First-principles data

The point defect Va_In (q = 0) in w-indium mononitride (36-atom cell, N-rich) was studied in PBE, where its defect formation energy equals 6.16 eV. A (110) slab of diamond (carbon) (20.1 Å film, hydrogen-capped) was studied in PET-OMat-S (machine-learned potential), where its excess energy per unit surface area vs. the bulk and free H2 molecules equals -0.987 J/m^2. Within PBE, the point defect Cu_i (q = 0) in rhombohedral gallium(III) fluoride (32-atom cell) is found to have a computed energy gap between occupied and unoccupied states of 0.000 eV. A slab cut parallel to the (001) plane of moly disilicide (about 8 Å thick, with Al for the outermost Si) was studied in PBEsol, where its computed band-gap energy equals 0.00 eV. A (001) slab of orthorhombic W2GeSi3 [#74] (4.0 Å film) was studied in PBE, where its average nearest-neighbor distance ⟨dNN⟩ equals 2.520 Å, its slab thickness between the outermost nuclei equals 2.772 Å and its smallest interatomic separation equals 2.439 Å. A free-standing 2D crystal of monoclinic SnSSe [#8] (2 layers) was studied in vdW-DF (remark: doubtful), where its VBM depth below vacuum equals 6.14 eV. The point defect Va_O (q = 0) (site 1 of 3) in thortveitite-type indium pyrosilicate (33-atom cell, from the pure elements) was studied in PBEsol (remark: doubtful: it includes the strain energy of another functional's geometry), where its defect formation energy equals 5.03 eV. Within PBEsol, a (001) slab of monoclinic TiTaSi4 [#13] (8.3 Å film) is found to have an average DOS within approximately ±0.2 eV of the Fermi level of 0.534 states/eV per atom. tetragonal TiW4Ru5 [#123] was studied in r²SCAN, where its average DOS within approximately ±0.4 eV of the Fermi level equals 0.812 states/eV per atom. Within SevenNet-l3i5 (machine-learned potential), the (010) surface of Ba2BiTaO6 [C2/m] (12.1 Å film) is found to have a surface energy σ of 0.55 J/m^2. A free-standing 2D crystal of rhombohedral InGaSSe [#160] (3 layers) was studied in HSE06, where its computed band-gap energy equals 1.76 eV. Within PBEsol, the point defect Va_Ga (q = 0) (site 4 of 4) in monoclinic In2Ga4PSb5 [#6] (24-atom cell) is found to have an average DOS within approximately ±0.4 eV of the Fermi level of 0.330 states/eV per atom. A sheet of HfSnS3Se [Cm] (1 layer) was studied in vdW-DF-cx (remark: doubtful), where its EA equals 6.23 eV. A (100) film of CoCu4 (about 7 Å thick ({211} on the underlying cubic axes)) was studied in PBEsol, where its average DOS within approximately ±0.2 eV of the Fermi level equals 0.879 states/eV per atom, its spin polarisation in the vicinity of the Fermi level equals -55.62 % and its largest local spin magnetic moment μ_spin equals 1.552 Bohr magnetons. A (001) slab of orthorhombic TaNiB2 [#62] (12.2 Å film) was studied in PBEsol, where its average DOS within approximately ±0.2 eV of the Fermi level equals 0.475 states/eV per atom. Within PBEsol, the point defect Va_Pt (q = 0) in tetragonal Mg2PtAg [#123] (32-atom cell, from the pure elements) is found to have a defect formation energy of 1.75 eV. The point defect Sr_K in tetragonal KLaTi2O6 [#123] (1 in 4) was studied in PET-OMat-S (machine-learned potential), where its substitutional energy equals -2.31 eV. Within PBEsol, CsK2TeH [P4/mmm] is found to have a highest zone-center phonon frequency of the computed cell of 890.1 1/cm. A free-standing 2D crystal of Mo2TeS3 was studied in HSE06@PBE, where its EA equals 3.42 eV. A (100) slab of tetragonal SnSi2 [#119] (6.2 Å film, hydrogen-capped) was studied in PBE, where its excess energy per unit surface area vs. the bulk and free H2 molecules equals 0.200 J/m^2. Within LDA, a free-standing 2D crystal of trigonal bismuth tellurium iodide [#156] (1 layer) is found to have a cleaving energy of 0.20 J/m^2. hexagonal ZrCo3B2 [#191] was studied in PBE, where its average DOS within approximately ±0.4 eV of the Fermi level equals 0.569 states/eV per atom. Within HSE06@PBE, a (11-20) slab of 2H-SiGe (11.9 Å film, hydrogen-capped) is found to have a VBM depth below vacuum of 4.79 eV. Within RPBE, a slab cut parallel to the (001) plane of AuGa (about 13 Å thick, with Sn for the outermost Ga) (remark: doubtful) is found to have an E_vac − EF of 4.07 eV. A free-standing 2D crystal of beta-gallium monoselenide (1 layer) was studied in HSE06@PBE, where its computed minimum vertical band gap equals 2.996 eV. Experiment gives bulk GaSe (P63/mmc) a smallest direct gap of 1.97 eV (powder, diffuse reflectance). orthorhombic TiVO4 [#65] was studied in PBE, where its volume equals 10.4 Å³/atom. The point defect S_P in rhombohedral Pd3In2PCl [#160] (1 in 4) was studied in LDA, where its average DOS within approximately ±0.4 eV of the Fermi level equals 0.410 states/eV per atom. Within r²SCAN, MgCdZnO3 [P21/m] is found to have a direction-averaged hole mass mh (harmonic mean) of 0.937 mₑ. trigonal Sn4Ge8SeS3Te8 [#156] was studied in PET-MAD-S 1.6 (machine-learned potential), where its θD from the mean sound velocity equals 205.9 K. AuInSn [C2/m] was studied in PBE, where its length of lattice vector a equals 13.58 Å, its cell length b equals 3.776 Å, its c equals 6.459 Å, its mass per unit volume equals 9.601 g/cm^3, its average nearest-neighbor distance ⟨dNN⟩ equals 2.883 Å and its interaxial angle β in the conventional cell equals 116.0 deg. Within r²SCAN+D4, a free-standing 2D crystal of monoclinic BiSb3Te6 [#6] (1 layer) is found to have a VBM depth below vacuum of 5.17 eV. A (100) slab of orthorhombic InGaP2 [#31] (8.0 Å film) was studied in LDA (remark: doubtful: it includes the strain energy of another functional's geometry), where its surface energy σ equals 0.73 J/m^2.